We ran PW91 on ordered ZrGa1.5Al1.5 [P-4m2, no. 115] and found that its computed E_g is 0.0 eV.

We ran PBE on LiFeP2O7 [P21, no. 4] (spin polarization neglected) and found that its lattice parameter along the a axis is 4.782 Å, its lattice parameter b is 7.931 Å, its c is 6.923 Å, its crystallographic density D_x is 3.143 g/cm³ and its mean nearest-neighbor separation is 1.610 Å. Experimentally, LiFeP2O7 (P21) has a = 4.823, b = 8.081, c = 6.942 Å (powder, diffraction, on the paper's own axes).

When HfSnGe2O8 [Cmm2, no. 35] (ε_biax = +2.25% in the (001) plane, all other strains zero) is calculated with PBEsol, the mean nearest-neighbor separation is 1.944 Å, the shortest Ge–X distance (X in the first shell) is 1.911 Å and the distance from germanium to the furthest atom in its first coordination sphere is 2.013 Å.

When AgSrAsS3 [Cc, no. 9] is calculated with HSE06@PBE, the computed min. direct gap is 3.105 eV.

We ran HSE06@PBE on ordered Sn0.5Ge0.5O2 [Pmn21, no. 31] (biaxially strained by -0.8% in the (001) plane) and found that its computed E_g is 2.5 eV.

When ZrMoN2 [P-6m2] (+3% biaxial strain in the (0001) plane) is calculated with PBEsol, the density of electronic states g(E) within roughly 0.2 eV on either side of the Fermi level is 0.276 states/eV per atom, the avg. Fermi velocity v_F is 2.288 10⁵ m/s, the E_strain is 33.72 meV atom⁻¹ and the average of the two in-plane principal stresses (tension taken as positive) is 16.24 GPa.

When VMn2Sn [Fm-3m, no. 225] is calculated with WC (remark: doubtful: it includes the strain energy of another functional's geometry), the ΔH_f is -0.1 eV atom⁻¹.

We ran rev-vdW-DF2 on ZnGe2SnO5 [P3m1] and found that its ΔH_f is -1.3 eV atom⁻¹.

We ran r²SCAN on Ru2IrCo [P3m1, no. 156] (biaxially strained by -1% in the (0001) plane) and found that its total magnetic moment per atom is 0.5 μ_B/atom.

When Ga3NPAs [Imm2, no. 44] is calculated with PBEsol (remark: doubtful: the result may have an error that comes from the set-up or the analysis), the average distance from the Ga site to the atoms in its nearest-neighbour shell is 2.235 Å.

We ran LDA on chalcopyrite MgSiAs2 and found that its elastic stiffness c13 is 55.79 GPa, its elastic stiffness c33 is 71.68 GPa, its elastic stiffness c44 is 42.94 GPa, its Poisson's ratio (Voigt–Reuss–Hill average) is 0.312, its aggregate compressional wave velocity V_P is 5.307 km/s and its polycrystalline transverse sound velocity is 2.775 km/s.

We ran MACE-MPA-0 (machine-learned potential) on Pb2SnTiS6 [Amm2, no. 38] and found that its mean atomic volume is 31 Å³ per atom.

When beta-Sn [I41/amd] (+0.5% biaxial strain in the (110) plane) is calculated with PET-OMat-S (machine-learned potential), the mean atomic volume is 29 Å³ per atom. Experimentally, unstrained Sn (I41/amd) has a volume of 27.05 Å³/atom (diffraction).

When ordered Sn0.5Si0.5O2 [Cmmm, no. 65] (fixed TiSiO4 cell) is calculated with LDA, the mean nearest-neighbor separation is 1.777 Å and the mean bond length between the Sn site and its 6 nearest neighbours is 1.972 Å.

When CdB2CGe [Pmn21, no. 31] is calculated with PET-OMat-S (machine-learned potential), the ΔH_f is 0.5 eV atom⁻¹.

When ZrPdSn [F-43m] (-0.75% biaxial strain in the (111) plane) is calculated with PBE, the lattice parameter along the a axis is 6.371 Å, the crystallographic density D_x is 8.125 g/cm³, the mean nearest-neighbor separation is 2.753 Å, the shortest Sn–X distance (X in the first shell) is 2.754 Å, the distance from tin to the furthest atom in its first coordination sphere is 2.773 Å and the (111) out-of-plane strain is 0.576 %. Experimentally, unstrained ZrPdSn (AgAsMg type, F-43m) has a density of 8.32 g/cm³ (powder, X-ray density). Experimentally, unstrained ZrPdSn (F-43m) has a = 6.321 Å (diffraction).

When MgMnC2O6 [R-3, no. 148] is calculated with PBE+U, the maximum site-projected spin moment is 4.660 Bohr magnetons.

We ran PBE on Nb3ZrO8 [Cmmm, no. 65] (remark: doubtful: the average over energy may be far from the value at the Fermi level itself, and can even change the other way) and found that its density of electronic states g(E) within roughly 0.4 eV on either side of the Fermi level is 0.830 states/eV per atom.

When ZrOS [P-4m2, no. 115] is calculated with PBEsol (remark: doubtful), the c is 8.256 Å.

When GaAl2N3 [P3m1, no. 156] (biaxially strained by -3% in the (0001) plane) is calculated with LDA, the electron band mass is 0.32 m_0.

When TaHf3Se2Te6 [P3m1, no. 156] is calculated with r2SCAN+rVV10, the density of electronic states g(E) within roughly 0.4 eV on either side of the Fermi level is 0.378 states/eV per atom.

We ran PBE on ordered Mg0.5Zn0.5O [Pm, no. 6] (biaxially strained by -1% in the (010) plane) and found that its mean atomic volume is 12 Å³ per atom.

We ran LDA on ordered Cd0.5Hg0.5Se [P3m1, no. 156] (remark: without LO-TO splitting) and found that its highest Γ-point phonon frequency is 200 1/cm.

We ran MACE-MPA-0 (machine-learned potential) on Mg3CoF8 [Cmmm, no. 65] and found that its mean atomic volume is 12 Å³ per atom.